Comparing methods with experiment: longitudinal speed of sound

rutile TiO2 (P42/mnm): calculated: r²SCAN 9.63 km/s; GGA-PBE 9.233 km/s; PBE0 9.795 km/s | experiment: 9.253 km/s (rutile, single crystal, 298 K, Hill average from single-crystal constants, ultrasonic pulse)
Te-I: calculated: GGA-PBEsol 3.206 km/s; GGA-PBE 2.589 km/s; LDA 3.334 km/s | experiment: 2610 m/s, or 2.61 km/s (hexagonal, 293 K)
tetragonal TmAgTe2: calculated: r²SCAN+rVV10 3.28 km/s | experiment: 2.81 km/s (polycrystal)
skutterudite CoSb3: calculated: LDA 4.91 km/s; GGA-PBEsol 4.83 km/s; GGA-PBE 4.667 km/s | experiment: 4623 m/s, or 4.623 km/s; 4.59 km/s (skutterudite, 298 K, 99.5% dense); 4.76 km/s (skutterudite, 298 K, 99% dense)